compound; symmetry; theory; calculated E_gap [eV]; experimental value
Se7W2; P3; HSE06+D3; 1.72; -
Be3MgTe4; C2; G0W0 with spin-orbit coupling; 3.11; -
Ag2GeMgTe4; I-4; HSE06+D3; 1.22; -
Ba3SnO; P63/mmc; HSEsol; 0.42; -
BeTe3Zn2; Imm2; HSE06; 2.78; -
Ge2PdRb6S8; P-1; HSE06; 3.00; -
CrNO2Ti; Cc; HSE06; 3.24; -
WSeS; P-6m2; r2SCAN+D4; 0.84; WSeS (P3m1): optical gap 1.9 eV (film, 1 layer, 0 K, photoluminescence)
3R-CuO2Sc; -; HSE06; 3.59; optical gap 3.88 eV (3-layer polytype, powder, UV-vis absorption spectra)
Al2Si2O7; C2/c; HSE06; 7.19; -
RuSi; F-43m; HSE06; 0.50; RuSi (P213): band gap 0.31 eV (activated resistivity)
CsGaS4Sn; P2/c; HSE06; 2.41; CsGaS4Sn (β, cubic, Pa-3): band gap 2.75 eV
Al6Mg5O14; Pmma; r2SCAN; 5.00; -
SrCdInSbO6; R3; HSE06; 3.09; -
Cu4Al4Si7P12Se4; P-4; HSE06; 1.92; -
O9Pb2Sb2Si2; P21/c; r2SCAN; 3.09; -
CdAlSiAs3; Cm; HSE06; 0.67; -
LaN2V; I-42d; HSE06; 0.00; -
B6O11Sr2; P-1; HSE06; 6.71; -
CuO7Pt2Ti; P-1; r2SCAN+U; 1.08; -
Be2Li2S5Si; P1; HSE06; 4.04; -
GeP4SiZn2; I-4; HSE06; 1.94; -
Ca3Mn2P4; C2/m; HSE06; 0.30; -
CdSc2S4; Fd-3m; HSE06; 1.96; optical gap 2.3 eV (spinel, optical absorption)